DFT results

Crystal & Symmetry & System & expt. & Method & V/N [A^3/atom] \\
\hline
fluorite-type PtAl$_{2}$ & #225 & (001) plane strained biaxially by -1% & unstrained PtAl2 (Fm-3m): volume = 17.20 Å³/atom (diffraction) & MACE-MPA-0 (machine-learned potential) & 17 \\
Sn$_{2}$GeSi$_{7}$ & #160 & (0001) plane strained biaxially by +3% & - & SCAN & 24 \\
MnCrF$_{4}$ & #65 & - & - & GGA-PBEsol & 12 \\
WGa$_{2}$B$_{2}$ & #44 & - & - & GGA-PBEsol & 12 \\
MnFe$_{2}$Ni$_{9}$ & #123 & (001) plane strained biaxially by +0.5% & - & MACE-MPA-0 (machine-learned potential) & 11 \\
Ti$_{2}$NbCo$_{2}$Al$_{3}$ & #25 & uniaxial strain ε = -1.2% along [100] & - & GGA-PBE & 15 \\
PtSi & P63/mmc & - & PtSi (Pnma): volume = 14.95 Å³/atom (diffraction) & PET-MAD-S 1.6 (machine-learned potential) & 16 \\
NaBiO2 & C2/c & - & volume = 15.60 Å³/atom (diffraction) & PBE+D4 & 15 \\
AgPbSn & Fmmm & - & - & DFT-LDA & 24 \\
SnSiGe$_{2}$ & #156 & uniaxial strain ε = +1.2% along [1$\bar{1}$00] & - & GGA-PBE & 26 \\
Rb$_{2}$WCl$_{6}$ & #225 & under an applied pressure of 1.5 GPa & Rb2WCl6 (Fm-3m) at ambient pressure: volume = 27.42 Å³/atom (293 K, diffraction) & r2SCAN meta-GGA & 25 \\
39R-SiC & #160 & (0001) plane strained biaxially by +4.5% & unstrained SiC (P3m1): volume = 10.33 Å³/atom (diffraction) & Tersoff (force field) & 11 \\